Calculated properties

According to HSE06 hybrid DFT, a (010) slab of ordered In0.4Ga0.4Al0.2P (Imm2) (4.0 Å thick) has an electron affinity of 3.34 eV.
At the SevenNet-l3i5 (machine-learned potential) level, TiW2 (Fmmm) shows a formation energy of -0.01 eV per atom.
According to DFT (PBEsol), a (001) surface slab of indium (In) (≈12 Å thick, In → Fe substitution at the outermost In sites) has a work function of 3.86 eV.
According to HSE06@PBE, the (10-10) surface of wurtzite AlN (P63mc) (5.4 Å film) has an electron affinity of 2.81 eV. In the lab, AlN (P63mc) shows an electron affinity of 1.9 eV.
According to DFT (PBE), the (110) surface of Ag (Fm-3m) (8.5 Å film) (remark: doubtful: it includes the strain energy of another functional's geometry) has a surface energy of 0.84 J/m². When Ag (Fm-3m) is measured, the mean surface energy is 1.14 J/m².
According to DFT (PBE), ScNbInC (P63mc) (remark: without LO-TO splitting) has a highest zone-center phonon frequency of 567 cm⁻¹.
At the r2SCAN meta-GGA level, a neutral As-on-Ga antisite defect (As(Ga)) in InGaNAs (R3m) (28-atom supercell, referenced to the pure elements) (remark: doubtful: it includes the strain energy of another functional's geometry) shows a formation energy of 2.15 eV.
According to SevenNet-l3i5+D3(BJ) (machine-learned potential), a freestanding sheet of BiSb3Se4Te2 (Pm) (number of layers: 1) has a formation energy of -0.16 eV per atom.
At the DFT (PBE) level, the (001) surface of Co (Fm-3m) (8.8 Å film) shows a surface energy of 2.49 J/m². In experiments on Co (Fm-3m), the mean surface energy is 1.95 J/m² (solid at melting point).
According to DFT (PBE), the (110) surface of HfSiO4 (F-43m) (11.7 Å film) has an ionization potential of 5.53 eV.
According to DFT (PBEsol), InBPSb (P3m1) (remark: without LO-TO splitting) has a highest zone-center phonon frequency of 658 cm⁻¹.
According to MACE-MPA-0 (machine-learned potential), LaYAl2O6 (R32) (remark: doubtful: the cell and its end members may not have kept one structure) has an energy of mixing from LaAlO3 and YAlO3 in the R-3c structure of 8.204 meV/atom.
At the PBEsol0 level, a neutral Al vacancy (site 5 of 6) in Al6P5As (P3m1) (36-atom cell) (remark: doubtful: the moment doesn't fit the electron count, so bands are partly filled on this k-mesh) shows a calculated widest gap near the Fermi level of 1.042 eV, a calculated gap between filled and empty levels of 0.000 eV, a net spin moment of the cell of 1.996 μB and a largest spin moment on one atom of 0.247 μB.
At the DFT (PBEsol) level, the (11-20) surface of InGaTe2 (R-3m) (4.3 Å film) shows an ionization potential of 5.22 eV.
At the DFT (PBE) level, a (001) film of FeCoNi (about 12 Å thick (on the ordered crystal's own axes), with Pd for the outermost Fe) shows a net magnetic moment of 1.33 μB per atom.
At the DFT (PBE) level, ordered SrHf0.5Zr0.5O3 (I4/m) shows a formation energy of -3.29 eV per atom.
According to DFT-LDA, the neutral Se vacancy (V(Se)) (site 2 of 2) in ordered MoS0.5SeTe0.5 (P3m1) (calculated in a cell of 24 atoms) has a largest spin moment on one atom of 0.003 μB.
According to DFT (PBEsol), a (101) slab of tetragonal BaNi2As2 (3.8 Å thick) has a mean distance to the nearest neighbour of 2.428 Å, a distance between the film's outermost nuclei of 2.747 Å and a shortest distance between two atoms of 2.258 Å.
At the DFT (PBE) level, a (0001) slab of ReFe3 (P63/mmc) (6.0 Å thick) (remark: doubtful) shows a work function of 5.03 eV.
According to DFT (PBE), Ge3CSi6 (Cm) has a volume of 19.2 Å³ per atom.
At the PET-OMat-S (machine-learned potential) level, ordered GeSe0.5Te0.5 (Cm) shows a bulk modulus of 33 GPa. As measured, GeSe0.5Te0.5 (alloy, R3m) has a bulk modulus of 43 GPa (synchrotron powder XRD in a diamond anvil cell).
At the DFT (PBE) level, a (110) slab of gallium arsenide (GaAs) (22.4 Å thick) shows an electron affinity of 4.31 eV. In experiments on it, the electron affinity is 4.05 eV (single crystal, (110) face, cleaved surface).
At the DFT-LDA level, a (110) slab of MnZn (Pm-3m) (8.5 Å thick) (remark: not the ground state) shows a surface energy of 2.60 J/m².
According to DFT-LDA, ordered MgSi0.5Ge0.5As2 (I-4) has a mean electron effective mass of 0.49 electron masses.
At the DFT (PBE) level, a (100) slab of TiPdSi2 (Pmn21) (3.9 Å thick) shows a work function of 4.56 eV.
At the DFT (PBE) level, the (10-10) surface of 4H-SiC (P63mc) (8.1 Å film, hydrogen-capped) shows an ionization potential of 5.02 eV.
According to PET-MAD-S 1.6 (machine-learned potential), the (0001) surface of Zr3N2 (R-3c) (5.2 Å film) has a surface energy of 2.58 J/m².
According to DFT (PBEsol), a (110) slab of PtNiGeSi (P4mm) (4.7 Å thick) has a mean distance to the nearest neighbour of 2.410 Å, a distance between the film's outermost nuclei of 2.562 Å and a shortest distance between two atoms of 2.369 Å.
At the DFT (PBEsol) level, substitutional Ta on the Ti site (Ta(Ti)) in TiNbSi4 (C2) (1/5 substitution) shows a density of states within about 0.4 eV of the Fermi level of 0.417 states/eV per atom.
According to DFT (PBEsol), substitutional S on the As site (S(As)) (next to 3 Al and 1 Ga) in Ga2AlAs3 (P21) (1/12 substitution) has a calculated widest gap near the Fermi level of 0.650 eV and a calculated gap between filled and empty levels of 0.000 eV.
At the DFT (PBEsol) level, a (001) slab of CaBi2 (Cmcm) (6.8 Å thick) shows a work function of 3.95 eV.
According to DFT (PBEsol), the (10-10) surface of LiCu2Cd (P63/mmc) (3.7 Å film) has a work function of 4.42 eV.